DFT results

alpha-rubidium tetrafluoroaluminate (space group P4/mbm); GGA-PBE; theoretical density: 3.57 g cm⁻³; energy above the convex hull of competing phases: -11 meV atom⁻¹; atomization energy per atom: 4.81 eV per atom
CoNiF6 (space group R-3); r2SCAN+U; energy above the convex hull of competing phases: 28 meV atom⁻¹
TiSmO3 (space group Pnma); r²SCAN; theoretical density: 6.85 g cm⁻³; energy above the convex hull of competing phases: 5 meV atom⁻¹
BeLiCsO2 (space group Pbcm); r2SCAN+rVV10; ΔHf: -2.17 eV per atom
sodium antimony disulfide (space group Cc); r2SCAN+rVV10; theoretical density: 3.54 g cm⁻³; energy above the convex hull of competing phases: 18 meV atom⁻¹; atomization energy per atom: 3.31 eV per atom; vs lab value: NaSbS2 (β, NaCl type, high-temperature modification, Fm-3m): density 3.54 g/cm³ (directly measured, not X-ray density)
NaPF6 (space group R-3); r²SCAN; total magnetic moment per atom: 0.00 μB/atom
IrCa3Si (space group Pmc2_1); GGA-PBE; ΔHf: -0.36 eV per atom
LaNbO4 (space group I41/amd); r²SCAN; ΔHf: -3.35 eV per atom
CdTe2 (space group Pa-3); HSE; calculated direct band gap: 1.30 eV
CoCuO3 (space group R-3); r²SCAN; theoretical density: 6.33 g cm⁻³; energy above the convex hull of competing phases: 7 meV atom⁻¹; atomization energy per atom: 4.41 eV per atom
VMnMgTe3 (space group P-6m2); r2SCAN+rVV10; cell volume per atom: 24.3 Å³ per atom
Th2N2Te (space group I4/mmm); HSE; cell volume per atom: 21.9 Å³ per atom; vs lab value: volume 21.81 Å³/atom (diffraction)